* V2O5 [I4/mmm], on the lattice of Ta2O5: optB88-vdW density of states within about 0.2 eV of the Fermi level 0.408 states/eV per atom, largest spin moment on one atom 0.143 μB
* KNbO₃ (potassium niobium oxide) [No. 221]: HSE06@PBE calculated band gap 3.4 eV
* HfSi₅C₆ [No. 156]: PET-OMAD-S (machine-learned potential) volume 11 Å³/atom
* B2 AlPd [No. 221]: GGA-PBE (remark: doubtful: the cell isn't fully relaxed) density of states within about 0.2 eV of the Fermi level 0.486 states/eV per atom, mean Fermi velocity 5.708 10⁵ m/s, shear modulus (Hill average) 49.65 GPa, Young's modulus (Hill average) 134.5 GPa, elastic constant C11 187.5 GPa, elastic constant C12 137.8 GPa
* infinite-layer CoCaO₂ [No. 123], uniaxial strain ∥ [100]: +2%, transverse dimensions constant: GGA-PBEsol net magnetic moment 0.5 μB/atom
* AgYS₂ (silver yttrium sulfide) [No. 166]: GGA-PBEsol (remark: without LO-TO splitting) highest zone-center phonon frequency 273 cm-1
* W₃Ti₃SiGe₂ [No. 189]: PET-OMat-S (machine-learned potential) formation energy -0.4 eV/atom
* NaBiO₃ (sodium bismuth oxide) [No. 12]: r²SCAN calculated smallest direct gap 1.676 eV
* Ag [No. 229]: GFN1-xTB (tight binding) volume 19 Å³/atom; vs observed: Ag (Fm-3m): volume 17.06 Å³/atom (diffraction)
* AlB2-type ScB2 [P6/mmm]: GGA-PBEsol bulk modulus 201 GPa; vs observed: bulk modulus 196 GPa (powder, high-pressure X-ray diffraction)
* ScLiN₂I₂ [No. 14]: GGA-PBE formation energy -0.9 eV/atom
* SrPbTi₂O₆ (strontium lead titanium oxide) [No. 225]: r²SCAN mean electron effective mass 0.66 m_e
* S [No. 152]: GGA-PBEsol elastic constant C33 120.1 GPa, elastic constant C44 7.30 GPa, Poisson's ratio (Hill average) 0.256; vs observed: S (amorphous, glassy): Poisson's ratio 0.379 (273 K)
* cinnabar-type HgTe: SevenNet-0 (machine-learned potential) shear modulus (Hill average) 7.60 GPa, Young's modulus (Hill average) 20.54 GPa, elastic constant C11 29.13 GPa, elastic constant C12 15.04 GPa, elastic constant C13 20.97 GPa, elastic constant C33 43.69 GPa; vs observed: HgTe (F-43m): shear modulus 14.7 GPa, Young's modulus 39.4 GPa (290 K, Hill average from single-crystal stiffnesses)
* VWSSe₃ [No. 156]: PBE+D3(BJ) net magnetic moment 0.1 μB/atom
* BaZrSe₃ (barium zirconium selenide) [No. 194]: GGA-PBEsol lattice constant a 7.062 Å, lattice constant c 6.285 Å, density 5.694 g/cm³, mean distance to the nearest neighbour 2.841 Å
* intermetallic TaMoCo₆ [No. 123]: WC (remark: doubtful) net magnetic moment 0.0 μB/atom
* paraelectric hexagonal MnYO₃: GGA-PBE largest spin moment on one atom 3.166 μB; vs observed: MnYO3 (hexagonal ferroelectric, P63cm): ordered moment 3 μB (for Mn, neutron diffraction)
* MgZnHf2O6 [R3]: SevenNet-l3i5 (machine-learned potential) volume 12 Å³/atom
* Cd2Zn6SeS5Te2 [Cmm2], +1% biaxial strain in the (001) plane: PET-OMAD-S (machine-learned potential) energy relative to the unstrained cell 1.069 meV/atom, mean in-plane stress, positive in tension 0.730 GPa
* SrGdCuSe3 [Pnma]: PBE+U largest spin moment on one atom 6.870 μB
* Nb4Co2C [Fd-3m]: GGA-PBE volume 14 Å³/atom
* MoHf₂CN₂ [No. 156], under biaxial strain of -1.5% in the (0001) plane: revPBE calculated band gap 0.0 eV
* Sn₂GeSiO₈ [No. 10], under biaxial strain of +3% in the (001) plane: rigid-ion Morse (force field) volume 11 Å³/atom
* Mn₂CdGeO₆ [No. 164]: PET-OMat-S (machine-learned potential) (remark: doubtful: it relaxed to a cell whose proportions differ from the given one's by over 8%) shear modulus (Hill average) 20.12 GPa, Young's modulus (Hill average) 57.56 GPa, elastic constant C11 141.0 GPa, elastic constant C12 132.9 GPa, elastic constant C13 115.6 GPa, elastic constant C33 249.3 GPa
* CoPt₂NiSi₄ (cobalt platinum nickel silicide) [No. 6]: MACE-MPA-0 (machine-learned potential) (remark: without LO-TO splitting) highest zone-center phonon frequency 391 cm-1
* Sc₂Ti₂O₇ (scandium titanium oxide) [No. 12], +1.5% strain applied along the [100] axis: GGA-PBEsol longest distance from Sc to its first shell of neighbours 2.175 Å, mean transverse strain -0.624 %
* BaCaSn₂O₆ (barium calcium tin oxide) [No. 123]: SCAN mean electron effective mass 0.19 m_e
* Sc₃Al₂N₅ (scandium aluminum nitride) [No. 139]: GGA-PBEsol formation energy -1.7 eV/atom
* Sn3S2Se4 [P3m1]: PBE+D3(BJ) calculated band gap 0.6 eV
* Ta2O5 [Cmmm], +1% uniaxial strain along [010]: GGA-PBE volume 14 Å³/atom; vs observed: unstrained Ta2O5 (Pmmm): volume 12.73 Å³/atom (diffraction)
* CuCl (copper chloride) [No. 129]: PBE+D3(BJ) (remark: without LO-TO splitting) highest zone-center phonon frequency 249 cm-1; vs observed: CuCl (F-43m): highest zone-centre phonon 173 cm⁻¹ (single crystal, 80 K, Raman)